Simulation summary

Ba5P4 (Pnma) (+1.6% uniaxial strain along [001], other dimensions held) was studied in DFT (PBE), where its computed smallest direct gap equals 1.042 eV.

ZrCoBi (F-43m) (-0.5% uniaxial strain along [001]) was studied in r2SCAN0, where its computed smallest direct gap equals 3.334 eV.

tetragonal perovskite PTO ((110) in-plane biaxial strain of -1%) was studied in DFT (PBEsol), where its computed smallest direct gap equals 2.273 eV.

Within DFT (PBEsol), In3AsSb2 (Imm2) (ε_[100] = +1.5%, uniaxial) (remark: doubtful: the gap is so narrow that the bands may be crossed or inverted) is found to have a computed smallest direct gap of 0.035 eV.

Within HSE06@PBE, In6WO12 (R-3) (uniaxial [11-20] strain of +2%, laterally clamped) is found to have a computed smallest direct gap of 3.539 eV.

LaLuScAlO6 (R3) was studied in r2SCAN0, where its computed smallest direct gap equals 6.601 eV.

Within DFT (PBEsol), α-quartz silicon dioxide (at 10 GPa) is found to have a computed smallest direct gap of 6.341 eV. In the lab, SiO2 (P42/mnm) at ambient pressure shows an optical gap of 8.75 eV (single crystal, 290 K, optical absorption threshold).

Within GW (G0W0@PBE), half-Heusler yttrium platinum antimonide is found to have a computed smallest direct gap of 0.452 eV. In experiments on it, the band gap is 0.16 eV (high-temperature resistivity).